Task: estimate the r2SCAN+D3(BJ) result for rutile titania [P42/mnm] (biaxially strained by +0.5% in the (001) plane).
Answer: energy relative to the unstrained cell 0.631 meV/atom and mean in-plane stress, positive in tension 1.938 GPa

Q: What does MACE-MPA-0 (machine-learned potential) give for indigane (InH3) [P-3m1] (external pressure of 12 GPa)?
A: The volume is 9.3 Å³ per atom.

Task: estimate the MACE-MPA-0 (machine-learned potential) result for GeC [P3m1].
Answer: volume 12.4 Å³ per atom

Q: What does PBE give for ScPb2NbO6 [Amm2] (biaxially strained by -3% in the (100) plane)?
A: The computed band gap is 2.74 eV.
In the lab, unstrained ScPb2NbO6 (alloy, Pm-3m) shows a band gap of 3.2 eV (optical absorption edge).

Task: estimate the r2SCAN result for MgZnAl4O8 [Cm] (+1.5% biaxial strain in the (001) plane).
Answer: electron effective mass 0.38 electron masses

Task: estimate the PBE result for LaYCr2O6 [R3].
Answer: lattice constant a 5.500 Å, lattice constant c 13.29 Å, density 6.120 g/cm³, mean distance to the nearest neighbour 2.049 Å, shortest distance from Y to its first shell of neighbours 2.264 Å and longest distance from Y to its first shell of neighbours 2.446 Å

Q: What does PBE give for zinc aluminate spinel?
A: The lattice constant a is 8.177 Å, the density is 4.454 g/cm³ and the mean distance to the nearest neighbour is 1.939 Å.
Measurements on it find a = 8.1 Å (H1_1 (spinel type), diffraction) and a density of 4.62 g/cm³ (gahnite, 298 K, specific gravity).

Q: What does PBE give for ordered Zr0.75Ti0.25O2 [I-42m] (biaxially strained by +2% in the (001) plane)?
A: The volume is 11.6 Å³ per atom.

Task: estimate the PBEsol result for BaAu2PAs [I4mm].
Answer: density of states within about 0.2 eV of the Fermi level 0.246 states/eV per atom

Q: What does PBEsol give for In3As2Sb [P3m1] (remark: doubtful)?
A: The elastic constant C13 is 28.86 GPa, the elastic constant C33 is 94.62 GPa and the elastic constant C44 is 21.10 GPa.

Q: What does r2SCAN give for NaTlO [Pnma] (external pressure of 8 GPa)?
A: The volume is 15.3 Å³ per atom.

Q: What does HSE06 give for α-SnS [Pnma]?
A: The computed band gap is 1.19 eV.
Experimentally, it has a band gap of 1.15 eV (orthorhombic layered, 80 K, optical absorption).